First-principles data

Q: What does HSE03 give for Lu2TaNbO8 in P2, monoclinic?
A: The onset of strong absorption (10 per μm) is 5.426 eV, the reflectance at 589 nm is 14.62 %, the refractive index at 589 nm is 2.238, the extinction coefficient at 589 nm is 0.000, the refractive index at 193 nm is 2.818 and the extinction coefficient at 193 nm is 1.014.

Task: estimate the HSE06 result for tetragonal hafnium oxide (+0.8% [110] uniaxial strain).
Answer: volume 10.9 Å³/atom
Experimentally, unstrained HfO2 (P21/c) has a volume of 11.53 Å³/atom (diffraction).

Task: estimate the HSE06+D3 result for C7H5N3O6 in P-1 (remark: doubtful).
Answer: hole mass (harmonic mean over directions) 6.015 m_e

Task: estimate the r2SCAN result for CsVCl3 (cesium vanadium trichloride) in P6_3/mmc, hexagonal (+1.5% (0001) biaxial strain) (remark: doubtful: the run may have ended in a false, metastable or unconverged electronic or spin state).
Answer: volume 27.6 Å³/atom
Measurements on unstrained CsVCl3 (P63/mmc) find a volume of 27.28 Å³/atom (diffraction).